DFT results

NiCo2Fe5 in R3m was studied in PET-OMat-S (machine-learned potential), where its volume equals 11.4 Å³/atom.
Within DFT (PBEsol), Hg2PdNi in P4/mmm is found to have a volume of 16.1 Å³/atom.
Bi4SeS in P-3m1 was studied in optPBE-vdW, where its volume equals 31.5 Å³/atom.
Within EAM (force field), Ni3PdCo in Imm2 (-1.2% uniaxial strain along [001]) is found to have a volume of 11.8 Å³/atom.
Within PET-MAD-S 1.6 (machine-learned potential), HfPbRb2Se4 in P-1 (P-1 order) is found to have a volume of 30.3 Å³/atom.
Within MACE-MPA-0 (machine-learned potential), Hf2Ti3Fe in R-3m is found to have a volume of 17.1 Å³/atom.
Within GFN1-xTB (tight binding), AlIn2P2As in P3m1 (-0.8% biaxial strain in the (0001) plane) is found to have a volume of 24.5 Å³/atom.
Within MACE-MPA-0 (machine-learned potential), Sn2Cd4S3Se3 in Cm is found to have a volume of 23.7 Å³/atom.
Within PET-OMAD-S (machine-learned potential), Zn3AuPdNi in I4/mmm (+1.5% biaxial strain in the (110) plane) is found to have a volume of 13.6 Å³/atom.
B20 AlPt in P2_13 was studied in DFT (r2SCAN), where its volume equals 14.5 Å³/atom.
Ag8Co in I4/mmm was studied in EAM (force field), where its volume equals 16.4 Å³/atom.
InTi4C2O in P-6m2 was studied in DFT (PBEsol), where its volume equals 12.1 Å³/atom.
Au5AgPd2Hf4 in I4mm (I4mm order with 50% unlike pairs) was studied in DFT (PBEsol), where its volume equals 17.5 Å³/atom.
C4F4S3 in P-1 was studied in HSE06+D3(BJ) (remark: doubtful: the cell isn't fully relaxed), where its volume equals 16.5 Å³/atom.
Within DFT (PBEsol), Ir8Fe in I4/mmm is found to have a volume of 13.7 Å³/atom.
Within PET-OMAD-S (machine-learned potential), InGa3N4 in R3m is found to have a volume of 12.4 Å³/atom.
Within hybrid DFT (HSE06), PtCoCa2N in P4/mmm is found to have a volume of 17.4 Å³/atom.
Within DFT (r2SCAN), BiSrF6 in R-3m (at 8 GPa) is found to have a volume of 13.5 Å³/atom.
Within DFT (PBEsol), PbTeO3 in P21/c is found to have a volume of 17.4 Å³/atom. When PbTeO3 (C2/c) is measured, the volume is 17.79 Å³/atom (diffraction).
C2H6Cd in P2_1/c (at 2 GPa) was studied in rVV10, where its volume equals 9.1 Å³/atom. As measured, C2H6Cd (P21/c) at ambient pressure has a volume of 11.16 Å³/atom (150 K, diffraction).
Al2Fe7 in P-3m1 (at 5 GPa) was studied in PET-OMat-S (machine-learned potential), where its volume equals 11.4 Å³/atom.
Within DFT (PBEsol), MoSr3S6 in C2/m is found to have a volume of 24.6 Å³/atom.
Within hybrid DFT (HSE06), alpha-Pt2Si (+1% uniaxial strain along [110]) is found to have a volume of 15.4 Å³/atom. As measured, unstrained Pt2Si (I4/mmm) has a volume of 15.49 Å³/atom (diffraction).
Within r²SCAN+D3(BJ), Pb2CdMgO4 in Pmm2 is found to have a volume of 17.3 Å³/atom.
Pt3CoW2Ti2Si8 in C2/m was studied in DFT (PBEsol), where its volume equals 14.1 Å³/atom.
Within HSE06+D3, N in R-3c (at 0.5 GPa) (remark: doubtful: the pseudopotential, basis or grid may have caused an error) is found to have a volume of 19.1 Å³/atom.
ZrHfCa2Sb4 in P2/m was studied in DFT (r2SCAN), where its volume equals 28.2 Å³/atom.
cubic NbBaO3 was studied in DFT (r2SCAN), where its volume equals 13.8 Å³/atom. In experiments on NbBaO3 (Pm-3m), the volume is 13.18 Å³/atom (diffraction).
Ti4SnS7Se3 in P3m1 was studied in rev-vdW-DF2, where its volume equals 20.5 Å³/atom.
Within DFT (PBEsol), NbInF3 in Pm-3m is found to have a volume of 15.4 Å³/atom.
Within DFT (PBEsol), Au3AlSbBi in P2_1/m is found to have a volume of 21.5 Å³/atom.
SnCdCu4S6 in P2/m was studied in PET-OMat-S (machine-learned potential), where its volume equals 17.5 Å³/atom.